DFT results

compound	symmetry	theory	formation energy [eV per atom]	measured
AlCuGeSe4	I-4	B3LYP	-0.64	-
Mn4YSi2	Cmmm	r²SCAN	-0.43	-
Ca6PbO8	Fm-3m	r²SCAN	-2.79	-
WIr2	Cmcm	r²SCAN	-0.31	-
La4Te2I3	P-3m1	optB86b-vdW	-1.43	-
AuGe4	Ccce	r²SCAN	0.28	-
Mn6GeSi	P4/mmm	r²SCAN	-0.22	-
MoInS2	P-6m2	r²SCAN	-0.68	-
rock-salt LaTe	Fm-3m	r2SCAN+rVV10	-1.84	formation enthalpy = -279.2 kJ/mol, or -1.447 eV/atom (298 K, Knudsen effusion mass spectrometry)
ThSbSe	P4/nmm	r2SCAN+rVV10	-1.47	-
PdOsSb6	C2/m	r2SCAN+rVV10	-0.20	-
Hf2GdN3	P-3m1	r²SCAN	-1.90	-
monoclinic indium orthotantalate	-	r²SCAN	-2.64	-
GaMn3V2	P-3m1	r²SCAN	-0.30	-
Ga3Zn5Sr2	P4mm	r²SCAN	-0.37	-
antifluorite dimagnesium silicide	-	r2SCANh	-0.21	formation enthalpy = -67 kJ/mol
Gd3InO6	Ia-3	r2SCAN+rVV10	-3.27	-
gadolinium tritelluride	Cmcm	optB88-vdW	-0.98	formation enthalpy = -385.9 kJ/mol (298 K, EMF of concentration cells against a GdTe electrode)
Ba7ScTa16O48	P-31m	r2SCANh	-3.24	-
SnTl2Li2Te4	P4_2/mcm	r2SCAN+rVV10	-0.54	-
NiFe53	R32	r²SCAN	0.14	-
Al40GaSc23O96	C222	r²SCAN	-3.45	-
TaMgBiCaO6	Pc	HSE06	-2.55	-
Mg3Ni2Al9	Immm	r2SCAN+rVV10	-0.12	-